Compound & Space group & Case & Method & Workfunction [eV] & lab value \\
\hline
ErZn₂(011) surface & Imma & - & DFT (r2SCAN) & 3.49 & - \\
ThOs₂Ge₂(116) surface & I4/mmm & - & r2SCAN+rVV10 & 4.07 & - \\
magnesium silver antimonide (MgAgSb) & F-43m & (110) slab & DFT (r2SCAN) & 4.16 & - \\
FeGe3 & P-1 & (010) surface & DFT (r2SCAN) & 4.62 & - \\
NiIrSi(110) surface & F-43m & no spin & DFT (r2SCAN) & 5.05 & - \\
MnAl₃(112) surface & I4/mmm & - & DFT (r2SCAN) & 4.25 & - \\
Ti₃NbO₈(10-2) surface & P2/m & - & r2SCAN+rVV10 & 4.79 & - \\
PdSe2 & C2/c & (100) surface & DFT (r2SCAN) & 5.67 & PdSe2 (puckered pentagonal layered, Pbca): work function = 4.88 eV (film, 20 layers, Kelvin probe force microscopy) \\
Sc6CN2 & C2/m & (10-1) surface & DFT (r2SCAN) & 3.39 & - \\
AuCu3-type USn₃(110) surface & - & - & DFT (r2SCAN) & 3.64 & - \\
Ho₂Ni₅B₄(001) surface & C2/m & no spin & DFT (r2SCAN) & 2.84 & - \\
hexagonal BaTiS3 & P63/mmc & (11-20) surface & r2SCAN+rVV10 & 5.29 & - \\
Ni₃In₇(111) surface & Im-3m & no spin & DFT (r2SCAN) & 4.01 & - \\
Lu₃NiGa₅(10-10) surface & P-62m & no spin & DFT (r2SCAN) & 3.66 & - \\
Ca₃Ni₂Sn₇(021) surface & Cmmm & no spin & r2SCAN+rVV10 & 3.33 & - \\
AgCu₂AsTe₄(102) surface & I-42m & - & DFT (r2SCAN) & 5.24 & - \\
alpha-pentatantalum trisilicide(101) surface & I4/mcm & - & DFT (r2SCAN) & 4.14 & - \\
tau-manganese aluminum(101) surface & - & - & DFT (r2SCAN) & 4.65 & - \\
BiIn₂O₅(110) surface & C2/c & - & DFT (r2SCAN) & 4.99 & - \\
RhPdSn(100) surface & Pnma & - & DFT (r2SCAN) & 4.62 & - \\
Zr₂Co(211) surface & I4/mcm & - & DFT (r2SCAN) & 3.86 & - \\
K3In4Bi4 & C2/m & (100) surface & r2SCAN+rVV10 & 3.33 & - \\
Na₂Ga₇Ge(112) surface & P-4m2 & - & DFT (r2SCAN) & 3.82 & - \\
HfTa₃C₂(20-21) surface & P-3m1 & - & DFT (r2SCAN) & 4.38 & - \\